Calculated properties

Cu3AgGa2Al2Te8 (space group C2, no. 5)
functional: SevenNet-l3i5 (machine-learned potential)
mean atomic volume: 28.9 Å³ per atom

KBiSSe (space group R3m), R3m order with 50% unlike pairs
functional: DFT-HSE06
mean atomic volume: 28.9 Å³ per atom

Ni8AgAu3 (space group P-6m2, no. 187)
functional: DFT-PBEsol
mean atomic volume: 12.8 Å³ per atom

WO2 (space group Fm-3m, no. 225)
functional: DFT-PBEsol
mean atomic volume: 9.8 Å³ per atom
experiment: WO2 (P21/c): volume 11.09 Å³/atom (diffraction)